{"formula": "SnO2", "sg": "I-4", "expt.": "SnO2 (P42/mnm): volume 11.91 Å³/atom (diffraction)", "xc": "r²SCAN", "average volume per atom [A^3/atom]": 24.2}